ZrWSe4 (R3m), (1,1) superlattice / rVV10 / volume: 23.4 Å³ per atom
VSnO4 (P-421m), (2,2) superlattice / r²SCAN / volume: 10.9 Å³ per atom
Ta2WTi (P4/mmm) / r2SCAN+SOC / volume: 17.2 Å³ per atom
D022 NbPd3 / r2SCAN+D3(BJ) / volume: 15.0 Å³ per atom [experimental value: volume 14.90 Å³/atom (diffraction)]
Y2MoO2 (I4/mmm) / rMS-RPBEl / volume: 19.2 Å³ per atom
LaPt4 (I4/mmm) / optPBE-vdW / volume: 19.8 Å³ per atom
Nb2Co4AlGa (P4/mmm), 1 + 1 superlattice / SCAN / volume: 13.0 Å³ per atom
TiNiPt2Ga2 (Amm2) / r²SCAN / volume: 14.2 Å³ per atom
B2 RhGa / r²SCAN / volume: 13.6 Å³ per atom [experimental value: volume 13.55 Å³/atom (diffraction)]
NbVFe (P4/mmm), (1,1) superlattice / GGA-PBEsol / volume: 13.6 Å³ per atom
Ca2GeSiN4 (I-4) / GGA-PBEsol / volume: 12.5 Å³ per atom
RhBiS (P213) / MACE-MPA-0 (machine-learned potential) / volume: 20.1 Å³ per atom
Ti4CrWGa4 (P4/m) / GGA-PBEsol / volume: 15.3 Å³ per atom
Co4Ni4N (I4/mmm), (1,1) superlattice / SevenNet-l3i5 (machine-learned potential) / volume: 10.4 Å³ per atom
rocksalt KBr (Fm-3m) / AM05 / volume: 37.2 Å³ per atom [experimental value: volume 35.94 Å³/atom (diffraction)]
LaRuGe (P4/nmm) / MACE-MPA-0 (machine-learned potential) / volume: 22.4 Å³ per atom
BaSr2TeS2 (Cc) / MACE-MPA-0+D3(BJ) (machine-learned potential) / volume: 32.1 Å³ per atom
Au4In4BiSb (P-3m1), (2,2) superlattice / r²SCAN / volume: 24.6 Å³ per atom
MoPt2Pd2 (C2/m) / r²SCAN / volume: 15.0 Å³ per atom
Ta4W2TiAl (P4/mmm), (1,1) superlattice / r²SCAN / volume: 17.0 Å³ per atom
Zr8Rh2CuAg (Pmma), (2,2) superlattice / GGA-PBEsol / volume: 19.1 Å³ per atom
MnCo2Al (Fm-3m) / PET-OMat-S (machine-learned potential) / volume: 11.5 Å³ per atom
LaPdGa2 (Cmcm) / PET-MAD-S 1.6 (machine-learned potential) / volume: 21.4 Å³ per atom
MoS2 (R-3m) / r2SCAN+D3(BJ) / volume: 17.7 Å³ per atom [experimental value: MoS2 (R3m): volume 17.61 Å³/atom (diffraction)]
Co2NiCuAl2In2 (Pmm2), (1,1) superlattice / GGA-PBEsol / volume: 13.5 Å³ per atom
MnPd4Cu3 (P4/mmm) / GGA-PBEsol / volume: 13.3 Å³ per atom
KGaOS (Pmm2) / PBEsol+D3(BJ) / volume: 20.0 Å³ per atom
1T-TiS2 (P-3m1) / HSE06+D3 / volume: 19.3 Å³ per atom [experimental value: volume 18.96 Å³/atom (diffraction)]
Cs2BaSrSb2 (Pmma), (2,2) superlattice / PET-OMAD-S (machine-learned potential) / volume: 48.4 Å³ per atom
TiSeS (R-3m), 4 + 4 superlattice / r2SCAN+rVV10 / volume: 20.9 Å³ per atom
Sc2TaNbN4 (R3m), (1,1) superlattice / PET-MAD-S 1.6 (machine-learned potential) / volume: 10.9 Å³ per atom
Rb2InGaAs2H2 (P3m1), (3,3) superlattice / HSE / volume: 25.0 Å³ per atom